Calculated properties

1. Ta2WC3 [C2/m, monoclinic]: PET-OMAD-S (machine-learned potential) volume 10.7 Å3/atom
2. Al4P2NSb [Pmm2, orthorhombic]: GGA-PBEsol density ρ 3.389 g/cm3, average nearest-neighbor distance ⟨dNN⟩ 2.180 Å, a-axis lattice constant 3.663 Å, b-axis lattice constant 7.870 Å, unit-cell parameter c 5.196 Å, average nearest-neighbor distance at the 4-coordinate N site 1.979 Å
3. Bi4Se3S3, sheet: r²SCAN+rVV10 electron affinity 3.64 eV
4. Pb2F2ClBr [P4mm, tetragonal]: optB86b-vdW directional harmonic mean hole mass ⟨1/mh*⟩⁻¹ 1.332 mₑ
5. CaCd2P2 [P-3m1, trigonal], +2% (0001) biaxial strain, out-of-plane dimension fixed: GLLB-SC calculated band gap 1.56 eV [observed: unstrained CaCd2P2 (P-3m1): band gap = 1.58 eV (powder, photoluminescence)]
6. tetragonal BaTiO3 [P4mm], -0.5% uniaxial strain along [001]: vdW-DF-cx volume 12.8 Å3/atom [observed: unstrained BaTiO3 (P4mm): volume = 12.85 Å³/atom (diffraction)]
7. K2TaNbO6 [Pm, monoclinic], +4.5% axial strain in the [001] direction: GGA-PBEsol longest O bond length in the first coordination shell 2.321 Å, strain averaged over the two transverse directions -0.951 %
8. Sc3In2N5 [C2/m, monoclinic]: LDA effective mass of electrons 0.50 mₑ
9. Zr4Co7Ge6 [Im-3m]: GGA-PBE a-axis lattice constant 7.881 Å, density ρ 8.230 g/cm3, average nearest-neighbor distance ⟨dNN⟩ 2.521 Å, minimum distance from Co to its nearest neighbors 2.433 Å, longest Co bond length in the first coordination shell 2.513 Å
10. HfNi2Sb [P63/mmc, hexagonal], biaxially strained by +1.5% in the (11-20) plane: GGA-PBE volume 16.2 Å3/atom
11. 1T-ZrSe2 [P-3m1]: LDA (VWN) calculated band gap 0.22 eV [observed: band gap = 1.2 eV]
12. Sb2S3 [R-3m, rhombohedral], biaxially strained by +1.2% in the (0001) plane: PBE+D3(BJ) calculated min. direct gap 0.163 eV [observed: unstrained Sb2S3 (Pnma): smallest direct gap = 1.72 eV (single crystal, direct, optical absorption)]
13. MnCrTi2O6 [R3, rhombohedral]: GGA-PBEsol volume 10.1 Å3/atom
14. MgHg3Ge2Se8 [C2, monoclinic], biaxially strained by +0.8% in the (001) plane: GGA-PBE effective mass of electrons 0.09 mₑ
15. alpha-SnCN2H5I3 [Amm2, orthorhombic], +1.5% axial strain in the [010] direction: LDA directional harmonic mean hole mass ⟨1/mh*⟩⁻¹ 0.048 mₑ, E(ε) − E(0) 0.119 meV atom⁻¹, uniaxial stress σ (positive in tension) 0.183 GPa
16. BaSrTi2O6 [Cm, monoclinic], biaxially strained by +2% in the (001) plane: HSE06 calculated band gap 3.73 eV [observed: Ba0.5Sr0.5TiO3 (alloy, Pm-3m): optical gap = 3.2 eV (film, spin-coated at 8000 rpm on Si(100), annealed 850 C, reflectance Tauc plot)]
17. inverse Heusler Mn2RuSi: PET-OMat-S (machine-learned potential) volume 12.0 Å3/atom
18. HfZrO4 [P-4m2, tetragonal], biaxially strained by -1.5% in the (001) plane: HSE06@PBE calculated band gap 6.40 eV
19. CdZnS2 [P-4m2, tetragonal]: GGA-PBEsol total (electronic + ionic) dielectric constant 9.6
20. SnO2 [Fddd]: GGA-PBEsol (remark: doubtful) directional harmonic mean hole mass ⟨1/mh*⟩⁻¹ 3.810 mₑ
21. Mg2TiSiO6 [R3]: PBE+U (remark: doubtful) directional harmonic mean hole mass ⟨1/mh*⟩⁻¹ 1.706 mₑ
22. magnetite (Fe3O4) [Fd-3m, cubic], biaxially strained by -1.6% in the (001) plane: GGA-PBEsol (remark: doubtful: the average over energy may be far from the value at the Fermi level itself, and can even change the other way) degree of spin polarisation around EF -71.37 %
23. TiNb [Pm-3m, cubic]: LDA (VWN) Fermi-level density of states 2.061 states/eV per atom
24. B2NP [P-6m2, hexagonal]: PBE+D3(BJ) (remark: without LO-TO splitting) ω_max(Γ) 1347 cm^-1